First-principles data

## V4NiGa intermetallic (Cmmm), (100) face, 3.9 Å thick film
DFT-r2SCAN results
mean density of states in a window of roughly ±0.2 eV centred on E_F: 1.242 states/eV per atom

## Hf2Ti2C3N (R-3m), (11-20) face, 6.3 Å thick film
DFT-HSE06 results
mean density of states in a window of roughly ±0.2 eV centred on E_F: 0.296 states/eV per atom

## ZrNi2Sn intermetallic (P63/mmc), (11-20) face, 10.6 Å thick film
r2SCAN+rVV10 results
mean density of states in a window of roughly ±0.2 eV centred on E_F: 0.663 states/eV per atom

## calcium scandium copper germanide (CaScCu2Ge2) (P-3m1), (11-20) face, 8.4 Å thick film
HSE03 results
mean density of states in a window of roughly ±0.2 eV centred on E_F: 0.373 states/eV per atom

## NbWSi2C4 (P3m1), (11-20) face, 4.7 Å thick film
r2SCAN+SOC results
mean density of states in a window of roughly ±0.2 eV centred on E_F: 0.201 states/eV per atom

## cerium palladium silicide (CePd2Si2), (100) film, ~8 Å thick, outermost Ce replaced by Sr
DFT-r2SCAN results
mean density of states in a window of roughly ±0.2 eV centred on E_F: 0.644 states/eV per atom
highest spin moment of any atom: 0.757 μB

## Pt7Ag6 intermetallic (R-3m), (10-11) face, 13.5 Å thick film
HISS results
mean density of states in a window of roughly ±0.2 eV centred on E_F: 0.355 states/eV per atom

## Ca6ZnAl (I4/mmm), (100) surface, 7.9 Å film
WC results
remark: doubtful
mean density of states in a window of roughly ±0.2 eV centred on E_F: 1.036 states/eV per atom

## rubidium palladium platinum oxide (Rb2PdPtO4) (Amm2), (010) face, 9.7 Å thick film
DFT-HSE06 results
mean density of states in a window of roughly ±0.2 eV centred on E_F: 0.499 states/eV per atom

## Zr2Ni4ZnAl (P-3m1)
DFT-r2SCAN results
mean density of states in a window of roughly ±0.2 eV centred on E_F: 0.673 states/eV per atom

## NiPt (I41/amd)
DFT-r2SCAN results
mean density of states in a window of roughly ±0.2 eV centred on E_F: 1.066 states/eV per atom
mean Fermi velocity ⟨v_F⟩: 3.144 10⁵ m/s
spin polarisation near the Fermi level: -67.32 %
highest spin moment of any atom: 0.884 μB
orbital magnetic moment μ_L of the most magnetic species: 0.005 μB
measured: Ni0.5Pt0.5 (alloy, Fm-3m): ordered moment 0.28 μB (for Ni, magnetic diffuse neutron scattering)

## yttrium copper selenide (Y2CuSe) (Cmcm)
DFT-r2SCAN results
mean density of states in a window of roughly ±0.2 eV centred on E_F: 0.570 states/eV per atom

## CoAg2Cu3 intermetallic (P-3m1), (10-10) face, 4.6 Å thick film
DFT-HSE06 results
remark: doubtful: the cells may be in different spin or electronic states, so their differences needn't come from the stated change
mean density of states in a window of roughly ±0.2 eV centred on E_F: 0.237 states/eV per atom
spin polarisation near the Fermi level: 3.35 %
highest spin moment of any atom: 2.037 μB

## chromium carbide (Cr3C2) (Cmcm), (110) face, 5.3 Å thick film
DFT-HSE06 results
mean density of states in a window of roughly ±0.2 eV centred on E_F: 0.371 states/eV per atom

## TaMoSi (Ima2)
HISS results
mean density of states in a window of roughly ±0.2 eV centred on E_F: 0.402 states/eV per atom

## Pd2Cu7 intermetallic (P-31m), (11-20) face, 9.0 Å thick film
BEEF-vdW results
mean density of states in a window of roughly ±0.2 eV centred on E_F: 0.336 states/eV per atom